Simulation summary

GGA-PBE predicts that Sc3Pt5 (Cmmm) has a density of 13.53 g/cm³, a cohesive energy of 6.14 eV/atom and a states at Fermi level of 0.49 per eV per atom.
r²SCAN gives CoNi2Pt (P4/mmm) a volume of 12.0 Å³ per atom.
r2SCAN+rVV10 gives LiTaOCl4 (C2/m) a density of 3.96 g/cm³, an energy above competing phases of 27 meV/atom and a cohesive energy of 4.65 eV/atom.
r2SCAN+U predicts that MgCoMnF6 (C2/m) has a largest atomic moment of 4.25 μB, a magnetisation of 0.54 T and a lead of parallel spins over the best other order of -11 meV per magnetic atom.
r2SCAN+U predicts that CuFeVO5 (C2/c) has an energy above competing phases of 29 meV/atom.
r2SCAN+U predicts that nickel orthovanadate (R-3m) has a largest atomic moment of 1.69 μB, a magnetisation of 0.17 T and a lead of parallel spins over the best other order of -1 meV per magnetic atom. Experiment gives Ni3V2O8 (Cmce) an ordered moment of 2.4 μB (single crystal, for Ni, 0.1 K, single-crystal neutron diffraction).
r²SCAN gives Zr4Al2Pb (Cmmm) a net moment of 0.00 μB per atom.
HSE06 gives potassium hexaiodotellurate (R-3) a computed band gap of 2.14 eV. When K2TeI6 (P21/c) is measured, the optical gap is 1.38 eV (optical).
HSE06 predicts that ordered Cs0.25Rb0.25Li0.5Si (Imma) has a computed band gap of 1.32 eV.
HSEsol gives Rb2TaO2N (Cmcm) an energy of formation of -1.80 eV per atom.
r²SCAN predicts that Na6Mn5S8 (C2) has an energy of formation of -1.20 eV per atom.
r²SCAN predicts that Li3Nb2S4Cl (R-3m) has a volume of 15.8 Å³ per atom.